DFT-PBE predicts that B2 ScMg [No. 221] has an elastic stiffness c44 of 54.35 GPa and a ν (Hill average) of 0.254.
DFT-PBE predicts that a nanosheet of PbSnS$_2$ has a cell length a of 4.172 angstrom, a cell parameter along the b axis of 4.280 angstrom, an avg. NN distance r$_{NN}$ of 2.640 angstrom, a thickness t measured between outermost atomic centres of 2.825 angstrom, a shortest Sn nearest-neighbour distance of 2.609 angstrom and a longest center-to-vertex distance in the Sn coordination polyhedron of 2.773 angstrom.
EAM (force field) gives orthorhombic TaWMo [No. 42] (ε$_{biax}$ = +0.8% in the (001) plane) a mean atomic volume of 16.5 Å3/atom.
PET-OMat-S (machine-learned potential) gives monoclinic Au$_2$InSb [No. 11] an E$_{form}$ of -0.13 eV per atom.
DFT-PBE predicts that cubic perovskite SrNbO3 [Pm-3m] (+1.2% biaxial strain in the (001) plane) has a half-trace of the in-plane stress tensor (compression negative) of 4.012 GPa.
DFT (LDA) gives trigonal BaMg$_2$P$_2$ [No. 164] a computed energy gap of 0.99 eV.
MACE-MPA-0 (machine-learned potential) predicts that orthorhombic ThReB$_4$ [No. 65] (ε$_{biax}$ = -1% in the (001) plane) has a mean atomic volume of 11.0 Å3/atom.
revPBE gives trigonal In$_2$CS [No. 156] a computed energy gap of 0.00 eV.
DFT-PBE gives cubic V$_6$Rh$_7$Ga$_{16}$ [No. 225] a magnetization M of 0.43 μB per atom.
DFT-PBE gives trigonal PbSi$_5$C$_6$ [No. 156] a mean atomic volume of 11.7 Å3/atom.
r²SCAN+D3(BJ) gives monoclinic niobium tetrabromide (NbBr$_4$) [No. 12] (ε$_{biax}$ = +3% in the (100) plane) a longest center-to-vertex distance in the Br coordination polyhedron of 2.726 angstrom and an ε$_⊥$ (normal to the (100) plane) of -3.172 %.
DFT-PBEsol predicts that rhombohedral Y$_2$NP [No. 166] (ε = +1.6% along [1$\bar{1}$00], all other strain components zero) has an electronic DOS in a window of about ±0.2 eV centered on the Fermi energy of 0.130 states/eV per atom, a strain energy E$_s$ of 2.610 meV/atom and a uniaxial stress (tension positive) of 2.964 GPa.
WC gives rhombohedral PbBi$_2$TiO$_6$ [No. 155] (at 6 GPa) a computed energy gap of 0.82 eV.
DFT (r2SCAN) predicts that orthorhombic CoNi$_3$Si$_2$ [No. 26] (+3% [100]/[010] shear strain) has an electronic DOS in a window of about ±0.4 eV centered on the Fermi energy of 0.494 states/eV per atom, a strain energy E$_s$ of 2.848 meV/atom and a stress in shear of 2.805 GPa.
PBE+D3(BJ) predicts that AgAsNF [R3m] (on the lattice of NaAsNF) has an avg. NN distance r$_{NN}$ of 2.224 angstrom and an average distance from the Ag site to its 3 nearest neighbors of 2.394 angstrom.
DFT-PBEsol gives tetragonal CsPbBr$_2$Cl [No. 123] (ε$_{biax}$ = +1.6% in the (100) plane) a computed energy gap of 1.54 eV. In experiments on unstrained CsPbBr2Cl (alloy, Pnma), the band gap is 2.59 eV.
PET-OMat-S (machine-learned potential) predicts that monoclinic Pt$_3$NiGe$_2$Si$_2$ [No. 6] has a mean atomic volume of 15.3 Å3/atom.
vdW-DF-C09 predicts that Ga3Sc2Sb5 [Imm2] (remark: doubtful: it includes the strain energy of another functional's geometry) has an E$_{form}$ of -0.15 eV per atom.
DFT-PBEsol predicts that monoclinic Cu$_6$SnMoS$_8$ [No. 6] (+1% biaxial (001) strain at constant perpendicular cell length) has a strain energy E$_s$ of 1.942 meV/atom and a half-trace of the in-plane stress tensor (compression negative) of 1.876 GPa.
PET-OMAD-S (machine-learned potential) gives rock-salt titanium carbide [No. 225] a bulk elastic modulus of 277 GPa. In the lab, TiC (Fm-3m) shows a bulk modulus of 242 GPa (NaCl structure, from elastic constants).
DFT-PBE gives trigonal Cd$_4$Mg$_2$S$_3$Se$_3$ [No. 156] (remark: doubtful: it includes the strain energy of another functional's geometry) an E$_{form}$ of -0.86 eV per atom.
r²SCAN+D3(BJ) predicts that TaMo3S8 [Imm2] (+3% biaxial strain in the (010) plane) has a longest center-to-vertex distance in the Mo coordination polyhedron of 2.436 angstrom and an ε$_⊥$ (normal to the (010) plane) of -0.894 %.
DFT-PBEsol gives trigonal MgCoO$_2$ [No. 156] (remark: not the ground state) an E$_{form}$ of -1.65 eV per atom.
DFT-PBE predicts that LaTiFe4Si4 [C2/m] (+1.5% uniaxial strain along [010]) has a cell length a of 10.15 angstrom, a cell parameter along the b axis of 3.990 angstrom, a lattice constant c of 7.809 angstrom, a ρ of 5.910 g/cc, an avg. NN distance r$_{NN}$ of 2.378 angstrom and a shortest Si nearest-neighbour distance of 2.196 angstrom.